Dion–Jacobson layered perovskite CsBa2Nb3O10
functional: an optimally tuned hybrid with spin-orbit coupling
calculated energy gap: 3.2 eV
experiment: optical gap = 3.25 eV (with about 10% of Ba₃Nb₅O₁₅ in the sample, at an unstated temperature, by diffuse reflectance, on a powder)

CuZnGeO4 (space group Imma)
functional: HSE06
calculated energy gap: 3.1 eV

BaWS4 (space group I41/acd)
functional: r²SCAN
calculated energy gap: 2.3 eV

B7C2N7 (space group Cm)
functional: HSE06
calculated energy gap: 2.7 eV

ordered GeTe0.875Se0.125 (space group R3m)
functional: r2SCAN+rVV10
calculated energy gap: 0.4 eV

CuBSe2 (space group P-4m2)
functional: HSE06
calculated energy gap: 1.3 eV

ordered Ge0.1Si0.9 (space group C2221)
functional: HSE06
calculated energy gap: 1.8 eV

ZnSe (space group P3)
functional: HSE06
calculated energy gap: 2.5 eV
experiment: ZnSe (zincblende, F-43m): band gap = 2.67 eV

ZnTe (space group P63mc)
functional: r2SCAN+rVV10
calculated energy gap: 1.8 eV
experiment: ZnTe (phase not stated): band gap = 2.25 eV (direct, mainly room-temperature values)

LiIn5Se4S4 (space group F-43m)
functional: r2SCANh
calculated energy gap: 1.0 eV

CeZr3C2N2 (space group P63mc)
functional: r²SCAN
calculated energy gap: 0.0 eV

Ag2ZnGeSe2S2 (space group C2)
functional: r²SCAN
calculated energy gap: 1.1 eV

ZnTaO3 (space group P-1)
functional: r²SCAN
calculated energy gap: 2.1 eV

Sr13YCu27PdO28 (space group P1)
functional: B3LYP
calculated energy gap: 2.8 eV

BaHfTi7O3N7 (space group I4/mmm)
functional: r²SCAN
calculated energy gap: 0.0 eV

Ba10Sr6La4Cu5O10N10 (space group Immm)
functional: PBEsol
calculated energy gap: 0.0 eV

Ca4Sb6O13 (space group Amm2)
functional: HSE06
calculated energy gap: 2.9 eV

Sr4Ga6O13 (space group I-43m)
functional: HSE06
calculated energy gap: 4.3 eV

Li3Ag2AuGa6O12 (space group C2/m)
functional: an optimally tuned hybrid with spin-orbit coupling
calculated energy gap: 2.7 eV

SnV16S24 (space group P-31m)
functional: r²SCAN
calculated energy gap: 0.0 eV

wurtzite BAs (space group P63mc), start: r²SCAN
functional: GW (G0W0@r2SCAN)
calculated energy gap: 2.0 eV
experiment: BAs (cubic (zinc blende), F-43m): band gap = 1.82 eV (single crystal, 300 K, UV-visible absorption)

Sr2ZnP2 (space group Cmc21)
functional: HSE06
calculated energy gap: 1.5 eV

MgSc2Te4 (space group R-3m)
functional: DD-r2SCANH with spin-orbit coupling
calculated energy gap: 1.5 eV

MgIrIn (space group Fddd)
functional: r2SCAN+rVV10
calculated energy gap: 0.0 eV

Ag2SnCl4 (space group Fmm2)
functional: HSE06
calculated energy gap: 2.6 eV

ThB2O5 (space group P21/c)
functional: PBE0
calculated energy gap: 7.5 eV

Na2Bi2Ti3O10 (space group Pc)
functional: HSE06
calculated energy gap: 4.0 eV

Ca4IrIn (space group F-43m)
functional: r²SCAN
calculated energy gap: 0.0 eV

Zn2GaPN4 (space group Pc)
functional: HSE06
calculated energy gap: 4.0 eV

MoO2Cl2 (space group Cmc21)
functional: HSE06
calculated energy gap: 3.3 eV

Ta3NbO4(AsO4)4 (space group P21)
functional: an optimally tuned hybrid with spin-orbit coupling
calculated energy gap: 5.6 eV

ordered Cu2Cd0.5Zn0.5GeO4 (space group P2/c)
functional: HSE06
calculated energy gap: 1.8 eV